First-principles data

When V2NbGa2 [P4/mbm] (-2.4% uniaxial strain along [110]) is calculated with DFT (r2SCAN), the a-axis length is 6.725 angstrom, the c is 3.261 angstrom, the density ρ is 7.530 g/cc, the average nearest-neighbor distance ⟨d_NN⟩ is 2.487 angstrom, the shortest Nb–X distance (X in the first shell) is 2.630 angstrom and the largest Nb–ligand distance in the first coordination shell is 3.261 angstrom.

When antiperovskite Sr3SnO [Pm-3m] is calculated with DFT (r2SCAN), the a-axis length is 5.153 angstrom, the density ρ is 4.825 g/cc, the average nearest-neighbor distance ⟨d_NN⟩ is 2.790 angstrom, the shortest Sn–X distance (X in the first shell) is 3.644 angstrom and the largest Sn–ligand distance in the first coordination shell is 3.644 angstrom. Experimentally, Sr3SnO (Pm-3m) has a = 5.138 Å (cubic antiperovskite, X-ray diffraction) and a density of 4.78 g/cm³ (perovskite type).

We ran DFT-PBEsol on Fe3AlN4 [R3m] (-1.2% biaxial strain in the (0001) plane) and found that its a-axis length is 2.973 angstrom, its c is 29.61 angstrom, its density ρ is 5.506 g/cc, its average nearest-neighbor distance ⟨d_NN⟩ is 1.804 angstrom, its shortest Al–X distance (X in the first shell) is 1.819 angstrom and its largest Al–ligand distance in the first coordination shell is 1.918 angstrom.

When ordered CuInTe1.5S0.5 [C2] (+1.6% uniaxial strain along [001]) is calculated with hybrid DFT (HSE06), the a-axis length is 13.54 angstrom, the lattice parameter b is 6.041 angstrom, the c is 6.170 angstrom, the density ρ is 5.684 g/cc, the average nearest-neighbor distance ⟨d_NN⟩ is 2.492 angstrom and the shortest In–X distance (X in the first shell) is 2.536 angstrom.

When Ge2Si3 [Imma] is calculated with DFT (r2SCAN), the a-axis length is 3.906 angstrom, the lattice parameter b is 3.908 angstrom, the c is 27.60 angstrom, the density ρ is 3.618 g/cc and the average nearest-neighbor distance ⟨d_NN⟩ is 2.378 angstrom.

When CsCl-type SrS (at 4.5 GPa) is calculated with hybrid DFT (HSE06), the a-axis length is 3.561 angstrom, the density ρ is 4.401 g/cc, the average nearest-neighbor distance ⟨d_NN⟩ is 3.084 angstrom, the shortest Sr–X distance (X in the first shell) is 3.084 angstrom, the largest Sr–ligand distance in the first coordination shell is 3.084 angstrom and the ΔV/V_0 is -6.754 %. When SrS (Fm-3m) at ambient pressure is measured, the density is 3.643 g/cm³.

When LaCuPb [P63mc] is calculated with DFT (r2SCAN), the a-axis length is 4.698 angstrom, the c is 7.989 angstrom, the density ρ is 8.909 g/cc, the average nearest-neighbor distance ⟨d_NN⟩ is 2.894 angstrom, the shortest Cu–X distance (X in the first shell) is 2.775 angstrom and the largest Cu–ligand distance in the first coordination shell is 3.410 angstrom.

We ran DFT (r2SCAN) on MgLaNi2Ga2 [P-3m1] (+1.6% biaxial strain in the (0001) plane) and found that its a-axis length is 4.270 angstrom, its c is 6.979 angstrom, its density ρ is 6.330 g/cc, its average nearest-neighbor distance ⟨d_NN⟩ is 2.606 angstrom, its shortest Mg–X distance (X in the first shell) is 2.665 angstrom and its largest Mg–ligand distance in the first coordination shell is 2.847 angstrom.

When ordered Mg0.5Cd0.5SnO2 [Pmm2] is calculated with r2SCAN+D3(BJ), the a-axis length is 3.509 angstrom, the lattice parameter b is 8.205 angstrom, the c is 4.647 angstrom, the density ρ is 5.437 g/cc and the average nearest-neighbor distance ⟨d_NN⟩ is 2.052 angstrom.

When MnGaGe [P4/nmm] (-2% biaxial strain in the (001) plane) is calculated with DFT-PBEsol, the a-axis length is 3.814 angstrom, the c is 5.829 angstrom, the density ρ is 7.728 g/cc, the average nearest-neighbor distance ⟨d_NN⟩ is 2.494 angstrom, the shortest Mn–X distance (X in the first shell) is 2.498 angstrom and the largest Mn–ligand distance in the first coordination shell is 2.697 angstrom. Experiment gives unstrained MnGaGe (Cu2Sb type, P4/nmm) a = 3.963, c = 5.895 Å.

We ran DFT (r2SCAN) on LiCo2SbSe4 [I-42m] and found that its a-axis length is 5.462 angstrom, its c is 11.92 angstrom, its density ρ is 5.253 g/cc, its average nearest-neighbor distance ⟨d_NN⟩ is 2.363 angstrom, its shortest Sb–X distance (X in the first shell) is 2.711 angstrom and its largest Sb–ligand distance in the first coordination shell is 2.711 angstrom.

We ran DFT (r2SCAN) on Cs4Li3AgTi2Te8 [C2] and found that its a-axis length is 13.24 angstrom, its lattice parameter b is 13.40 angstrom, its c is 8.234 angstrom, its density ρ is 4.415 g/cc, its average nearest-neighbor distance ⟨d_NN⟩ is 2.942 angstrom and its angle between the a and c axes of the conventional cell is 113.8 °.

When B1 USb is calculated with DFT-PBEsol, the a-axis length is 6.092 angstrom, the density ρ is 10.57 g/cc and the average nearest-neighbor distance ⟨d_NN⟩ is 3.046 angstrom. Experiment gives it a = 6.197 Å (NaCl structure) and a density of 9.98 g/cm³ (NaCl type).

When Mn2AgAl3 [P4/mmm] (-1.5% uniaxial strain along [001]) is calculated with DFT-PBEsol, the a-axis length is 2.790 angstrom, the c is 10.53 angstrom, the density ρ is 6.050 g/cc, the average nearest-neighbor distance ⟨d_NN⟩ is 2.582 angstrom, the shortest Mn–X distance (X in the first shell) is 2.536 angstrom and the largest Mn–ligand distance in the first coordination shell is 2.790 angstrom.

We ran HSE06+D3 on C2ZnN2 [I-42d] (at 8 GPa) and found that its a-axis length is 8.560 angstrom, its c is 7.402 angstrom, its density ρ is 2.876 g/cc, its average nearest-neighbor distance ⟨d_NN⟩ is 1.308 angstrom, its shortest N–X distance (X in the first shell) is 1.153 angstrom and its largest N–ligand distance in the first coordination shell is 1.153 angstrom. As measured, C2ZnN2 (phase not stated) at ambient pressure has a density of 1850 kg/m³ (298 K).

When orthorhombic AgCNS is calculated with DFT (r2SCAN), the a-axis length is 6.942 angstrom, the lattice parameter b is 11.25 angstrom, the c is 4.107 angstrom, the density ρ is 3.438 g/cc, the average nearest-neighbor distance ⟨d_NN⟩ is 1.541 angstrom and the shortest C–X distance (X in the first shell) is 1.172 angstrom. Experiment gives it a = 7.043, b = 11.219, c = 4.083 Å (diffraction, on the paper's own axes). Experiment gives AgCNS (C2/c) a density of 4 g/cm³.

We ran DFT (r2SCAN) on LiCu2F6 [P321] and found that its a-axis length is 4.972 angstrom, its c is 4.343 angstrom, its density ρ is 4.429 g/cc and its average nearest-neighbor distance ⟨d_NN⟩ is 1.875 angstrom.

When Sc6PtTe2 [P-62m] is calculated with DFT (r2SCAN), the a-axis length is 7.792 angstrom, the c is 3.804 angstrom, the density ρ is 5.978 g/cc and the average nearest-neighbor distance ⟨d_NN⟩ is 2.883 angstrom.

When WMoRuCo5 [C2] (-2.4% uniaxial strain along [010]) is calculated with DFT (r2SCAN), the a-axis length is 9.732 angstrom, the lattice parameter b is 8.690 angstrom, the c is 6.617 angstrom, the density ρ is 12.10 g/cc, the average nearest-neighbor distance ⟨d_NN⟩ is 2.463 angstrom and the shortest Ru–X distance (X in the first shell) is 2.452 angstrom.

When Ag4In3 [I4/mmm] (at 5 GPa) is calculated with DFT (r2SCAN), the a-axis length is 3.602 angstrom, the c is 20.47 angstrom, the density ρ is 9.700 g/cc, the average nearest-neighbor distance ⟨d_NN⟩ is 2.840 angstrom, the shortest In–X distance (X in the first shell) is 2.815 angstrom and the largest In–ligand distance in the first coordination shell is 3.091 angstrom.

When Pd5Ge [C2/m] is calculated with DFT (r2SCAN), the a-axis length is 5.545 angstrom, the lattice parameter b is 7.730 angstrom, the c is 8.477 angstrom, the density ρ is 11.16 g/cc, the average nearest-neighbor distance ⟨d_NN⟩ is 2.504 angstrom and the angle between the a and c axes of the conventional cell is 98.07 °.

When a sheet of CoCrS2Br2 is calculated with DFT-PBEsol, the a-axis length is 3.409 angstrom, the lattice parameter b is 9.009 angstrom, the average nearest-neighbor distance ⟨d_NN⟩ is 2.312 angstrom, the out-of-plane distance between the outermost atoms is 5.747 angstrom, the shortest S–X distance (X in the first shell) is 2.206 angstrom and the largest S–ligand distance in the first coordination shell is 2.393 angstrom.

We ran DFT (r2SCAN) on TiNi2Ga [P4/mmm] (+1.6% biaxial strain in the (001) plane) and found that its a-axis length is 3.070 angstrom, its c is 5.486 angstrom, its density ρ is 7.546 g/cc, its average nearest-neighbor distance ⟨d_NN⟩ is 2.562 angstrom, its shortest Ni–X distance (X in the first shell) is 2.555 angstrom and its largest Ni–ligand distance in the first coordination shell is 3.070 angstrom.

We ran hybrid DFT (HSE06) on Na2UF8 [I4/mmm] (+2.4% biaxial strain in the (001) plane) and found that its a-axis length is 5.743 angstrom, its c is 10.39 angstrom, its density ρ is 4.224 g/cc, its average nearest-neighbor distance ⟨d_NN⟩ is 2.171 angstrom, its shortest F–X distance (X in the first shell) is 2.104 angstrom and its largest F–ligand distance in the first coordination shell is 2.104 angstrom. In experiments on unstrained Na2UF8 (I4/mmm), a = 5.27, c = 11.2 Å (single crystal, X-ray diffraction).